We ran LAK on KMgP in P4/nmm, no. 129 and found that its theoretical minimum direct band gap is 2.70 eV. We ran r²SCAN+U on erbium iron borate in R32, no. 155 and found that its atomic volume is 10 Å3/atom. When it is measured, the volume is 10.03 Å³/atom (296 K, diffraction). When VMn₂P in Fm3̄m, no. 225 is calculated with DFT (r2SCAN), the net magnetic moment μ is 0.0 Bohr magnetons per atom. We ran DFT (r2SCAN) on La₂LuIr in Pnma, no. 62 (NSP calculation) and found that its atomic volume is 30 Å3/atom.